DFT results

Q: What does r2SCAN+rVV10 give for InGa3Sb4 (space group P-43m)?
A: The theoretical E$_{g}$ is 0.19 eV.
In experiments on Ga0.75In0.25Sb (alloy, F-43m), the band gap is 0.5 eV (polycrystal, 300 K, electrical and optical).

Task: estimate the HSE06, as a correction to r2SCAN+rVV10 result for InNb$_{3}$O$_{9}$(10-2) (space group P2$_{1}$).
Answer: ionization energy (HSE06) 8.76 eV and HSE06 electron affinity 4.51 eV

Q: What does HSE give for ordered AlSb$_{0.5}$P$_{0.5}$ (space group P-4m2)?
A: The E$_{f}$ is -0.44 eV/atom.

Q: What does r²SCAN give for HfTiZnN (space group Cmcm)?
A: The bulk modulus B is 169 GPa.

Task: estimate the the study of doping limits (r2SCAN, against HSE06's band edges) result for La$_{2}$Te$_{4}$O$_{11}$ (space group C2/c).
Answer: n-type Fermi-level limit below E$_{C}$ 1.46 eV

Task: estimate the r²SCAN result for silver(II) oxide (space group P4$_{2}$/mmc).
Answer: E$_{f}$ -0.16 eV/atom
When AgO (P21/c) is measured, the formation enthalpy is -12 kJ/mol (at 298 K).

Q: What does HSE give for Ba7Sr5Mo4N16 (space group P21)?
A: The theoretical minimum direct energy gap is 3.09 eV, the theoretical energy gap including spin-orbit interaction is 3.07 eV, the mass density is 5.23 g cm⁻³ and the ΔE vs. competing phases is -5 meV per atom.

Q: What does HSE give for Rb$_{3}$AgNb$_{4}$(PO$_{4}$)$_{8}$ (space group P1)?
A: The E$_{f}$ is -2.43 eV/atom.

Task: estimate the the study of a defect (r2SCAN, against HSE06's band edges) result for interstitial Mg in magnesium dimolybdate (space group P2$_{1}$/c).
Answer: energy of formation of the defect with the Fermi energy at the gap centre, in the growth limit that favours it 1.73 eV and formation energy of the interstitial with the Fermi level at midgap, referenced to the pure element -3.73 eV

Q: What does r²SCAN give for MgSb2O6 (space group P42/mnm) (gap: G0W0, wavelength: 589, thickness: 500)?
A: The theoretical E$_{P}$ at the smallest direct gap is 0.00 eV.

Task: estimate the derived from HSE06, and from the study of self-trapping (r2SCAN+rVV10, with the carrier's self-interaction removed), with any spin-orbit correction result for CdSe2O5 (space group C2/c).
Answer: theoretical energy gap, corrected for any spin-orbit coupling, minus the depth of the self-trapped hole (STH) state measured from the VBM 3.24 eV

Q: What does r²SCAN give for Ta$_{4}$GaC$_{3}$ (space group P6$_{3}$/mmc) (spin polarisation off)?
A: The E$_{f}$ is -0.66 eV/atom.